DFT results

We ran GGA-PBE on tetragonal MnFe3Ni4 in I4/mmm (+0.5% uniaxial strain along [001]) and found that its lattice constant a is 5.070 Å, its lattice constant c is 7.145 Å, its density is 8.269 g/cm³, its mean distance to the nearest neighbour is 2.531 Å, its shortest distance from Mn to its first shell of neighbours is 2.531 Å and its longest distance from Mn to its first shell of neighbours is 2.535 Å.
We ran GGA-PBE on monoclinic Ga2AlPAs2 in Cm and found that its mean electron effective mass is 0.09 m_e.
In experiments on MgSiN2 (wurtzite-derived orthorhombic, Pna21), the highest zone-centre phonon is 1026 cm⁻¹ (powder, Raman). When rhombohedral magnesium silicon nitride (MgSiN2) in R-3m is calculated with GGA-PBEsol (remark: without LO-TO splitting), the highest zone-center phonon frequency is 764 cm-1.
Measurements on unstrained Si (Fd-3m) find a smallest direct gap of 3.37 eV (0 K, at Gamma point). When 2H-elemental silicon (+3.6% biaxial strain in the (0001) plane) is calculated with WC, the calculated smallest direct gap is 0.340 eV.
When FeB (Pnma) is measured, a = 5.493 Å (polycrystal, XRD, on the paper's own axes). When unstrained FeB (Pnma) is measured, the density is 6.75 g/cm³. When orthorhombic iron monoboride (FeB) in Pnma (-2% biaxial strain in the (010) plane) is calculated with GGA-PBEsol, the lattice constant a is 5.213 Å, the lattice constant b is 3.019 Å, the lattice constant c is 3.879 Å, the density is 7.251 g/cm³, the mean distance to the nearest neighbour is 1.948 Å and the shortest distance from Fe to its first shell of neighbours is 2.074 Å.
When orthorhombic ordered GaP0.25As0.75 in Amm2 is calculated with GGA-PBEsol, the hole mass (harmonic mean over directions) is 0.105 m_e, the shear modulus (Hill average) is 45.57 GPa, the Young's modulus (Hill average) is 113.2 GPa, the Poisson's ratio (Hill average) is 0.242 and the Vickers hardness (empirical estimate) is 6.881 GPa.
We ran r²SCAN on TiWRuAl2 in I4mm (-1% uniaxial strain along [100]) and found that its lattice constant c is 15.21 Å, its density is 8.713 g/cm³, its mean distance to the nearest neighbour is 2.631 Å, its shortest distance from W to its first shell of neighbours is 2.669 Å, its longest distance from W to its first shell of neighbours is 3.202 Å and its mean transverse strain is 0.438 %.
When tetragonal GeBiGaS4 in I-4m2 is calculated with r²SCAN (remark: doubtful), the density of states within about 0.2 eV of the Fermi level is 0.066 states/eV per atom.
In experiments on CuCl2 (C2/m), the density is 3386 kg/m³ (298 K). We ran rev-vdW-DF2 on orthorhombic cupric chloride (CuCl2) in Pnnm and found that its lattice constant a is 3.823 Å, its lattice constant b is 10.80 Å, its lattice constant c is 3.283 Å, its density is 3.294 g/cm³, its mean distance to the nearest neighbour is 2.267 Å and its shortest distance from Cu to its first shell of neighbours is 2.267 Å.
We ran rSCAN on orthorhombic TiWN2 in Pmm2 and found that its formation energy is -1.23 eV/atom.
When orthorhombic Y2AlSi2 in Immm (+4.5% uniaxial strain along [010]) is calculated with r²SCAN, the density of states within about 0.2 eV of the Fermi level is 0.458 states/eV per atom, the energy relative to the unstrained cell is 10.86 meV/atom and the uniaxial stress, positive in tension is 4.426 GPa.
We ran GGA-PBEsol on Sr3CuFe2O6 in P4/mmm (+2.25% uniaxial strain along [100]) and found that its density of states within about 0.4 eV of the Fermi level is 0.429 states/eV per atom, its spin polarisation near the Fermi level is -66.62 % and its largest spin moment on one atom is 3.085 μB.
When rhombohedral magnesium tin nitride (MgSnN2) in R3m is calculated with GGA-PBE (remark: doubtful: it includes the strain energy of another functional's geometry), the formation energy is -0.20 eV/atom.
When trigonal CdGaGeH in P3m1 is calculated with GGA-PBE, the formation energy is 0.27 eV/atom.
When trigonal KAlSiO4 in P31c (-2% biaxial strain in the (0001) plane) is calculated with GGA-PBEsol, the static dielectric constant is 6.0.
We ran GGA-PBE on tetragonal CrZr2N3 in I4/mmm and found that its volume is 11.4 Å³/atom.
When hexagonal La4TiCAs4 in P-6m2 (at 2 GPa) is calculated with PET-OMat-S (machine-learned potential), the volume is 31.2 Å³/atom.
When hexagonal ordered InSe0.5S0.5 in P-6m2 (+1.5% biaxial strain in the (0001) plane, other dimensions held) is calculated with PBEsol+D3(BJ) (remark: doubtful: it includes the strain energy of another functional's geometry), the energy relative to the unstrained cell is 14.56 meV/atom.
We ran HSE on rhombohedral ordered Hf0.2Zr0.8Se2 in R-3m and found that its calculated band gap is 0.00 eV.
When orthorhombic W2MoSi6 in C222 (-0.5% biaxial strain in the (001) plane) is calculated with rev-vdW-DF2, the volume is 13.4 Å³/atom.
We ran GGA-PBEsol on rhombohedral BiRuO3 in R3c (+2.4% uniaxial strain along [0001]) and found that its volume is 11.9 Å³/atom.
We ran r²SCAN on cubic V2MoRu in Fm-3m (at 6 GPa) (remark: without LO-TO splitting) and found that its highest zone-center phonon frequency is 265 cm-1.
We ran rev-vdW-DF2 on hexagonal NbWSe4 in P-6m2 (on the lattice of NbWS4) and found that its density of states within about 0.2 eV of the Fermi level is 0.477 states/eV per atom.
When tetragonal Ba2CaWS6 in I4/m (-1% biaxial strain in the (001) plane) is calculated with GGA-PBEsol, the strain normal to the (001) plane is 0.736 %.